Simulation summary

Compound & Symmetry & Case & Method & Remark & Result & experimental value \\
\hline
KGeSb & P63mc & - & r²SCAN & - & theoretical density 4.023 g/cm3; average nearest-neighbor distance 2.971 Å; cell parameter a 4.149 Å; lattice parameter c 12.93 Å; average distance from the Sb site to its 3 nearest neighbors 2.733 Å & - \\
HfTi₂NbN₄ & Pmm2 & - & r²SCAN & - & ΔH_f -1.68 eV atom⁻¹ & - \\
AlBN₂ & Pm & -1% axial strain in the [100] direction & r2SCAN+rVV10 & - & wavenumber of the lowest-lying optical phonon at the Brillouin zone centre (negative if imaginary) 278.6 1/cm & - \\
Cs₂AsBr₅ & I4mm & - & PET-OMat-S (machine-learned potential) & - & ΔH_f -1.31 eV atom⁻¹ & - \\
CsK3NaH5 & Cm & - & PBEsol & - & effective mass of electrons 0.60 m_0 & - \\
Cu₂NiO₂ & R3̄m & - & HSE06 & doubtful: it relaxed to a cell whose proportions differ from the given one's by over 8% & DOS near E_F (about ±0.2 eV) 0.209 states/eV per atom; spin polarisation of the electronic states near the Fermi level 77.56 %; largest single-site spin moment (m_max) 1.681 μB & - \\
Ti2AuC & P63/mmc & - & r²SCAN & - & ΔH_f -0.77 eV atom⁻¹ & - \\
Co5Ni & P4/mmm & - & PBEsol & - & elastic constant C13 189.4 GPa; elastic constant C33 340.3 GPa; elastic constant C44 168.5 GPa; largest single-site spin moment (m_max) 1.687 μB; Poisson's ratio (Hill) 0.286; aggregate compressional wave velocity V_P 6.532 km/s & - \\
Ba2SrCaCu & P4/mmm & - & PET-OMat-S (machine-learned potential) & - & elastic constant C44 9.94 GPa; Poisson's ratio (Hill) 0.248; aggregate compressional wave velocity V_P 2.731 km/s; polycrystalline shear wave velocity 1.582 km/s; Debye temperature from elastic wave velocities 143.9 K & - \\
Cs₂SnCl₄Br₂ & I4/mmm & - & PBEsol & - & ΔH_f -1.53 eV atom⁻¹ & - \\
Mo₇Rh & P4/mmm & - & HISS & - & computed VBM–CBM gap 0.00 eV & - \\
Fr₂Ga₂Bi₂O & C2/m & - & AM05 & - & V/N 33.3 A^3/atom & - \\
OsAs4 & C2221 & - & PBEsol & doubtful & low-frequency dielectric constant 33.7 & - \\
Ti₄Pt₄Ge₃Si & Amm2 & - & DD-RSH-CAM & - & computed minimum direct band gap 1.428 eV & - \\
TeICl & P1 & - & rVV10 & - & wavenumber of the lowest-lying optical phonon at the Brillouin zone centre (negative if imaginary) 24.15 1/cm & - \\
GeBi₂Se₄ & R3m & - & rVV10 & doubtful: the gap is so narrow that the bands may be inverted & directional harmonic mean hole mass ⟨1/m_h*⟩⁻¹ 0.372 m_0 & - \\
Sb₄Si₃GeS₄ & I4̄2m & - & HSE06 & - & computed VBM–CBM gap 0.00 eV & - \\
Ga₂AlN₂As & P3m1 & - & r2SCAN+D3(BJ) & - & V/N 14.2 A^3/atom & - \\
Na2GeBrCl3 & Amm2 & - & PBEsol & - & effective mass of electrons 0.59 m_0 & - \\
C15 TiCo₂ & Fd3̄m & +3% biaxial (110) strain at constant perpendicular cell length & HSE06 & - & DOS near E_F (about ±0.2 eV) 0.900 states/eV per atom; ΔE vs. the undeformed cell 27.41 meV/atom; mean biaxial stress (tension positive) 12.55 GPa & - \\
Sr₂TaNbO₇ & Cm & ε_biax = -3% in the (001) plane & B1WC & - & computed VBM–CBM gap 5.69 eV & - \\
CaF2-type platinum dialuminide & - & -1.2% axial strain in the [111] direction & HSE06 & - & V/N 17.1 A^3/atom & unstrained PtAl2 (Fm-3m): volume 17.20 Å³/atom (diffraction) \\
InAlB₂N₄ & Pm & - & SevenNet-0 (machine-learned potential) & - & ΔH_f -0.58 eV atom⁻¹ & - \\
Sc₃Ir₂Ag & Cmmm & - & MACE-MPA-0 (machine-learned potential) & - & isotropic shear modulus μ (Hill approximation) 44.04 GPa; Young's modulus E in the Hill approximation 118.0 GPa; Poisson's ratio (Hill) 0.340; aggregate compressional wave velocity V_P 4.304 km/s; polycrystalline shear wave velocity 2.118 km/s; Debye temperature from elastic wave velocities 271.8 K & - \\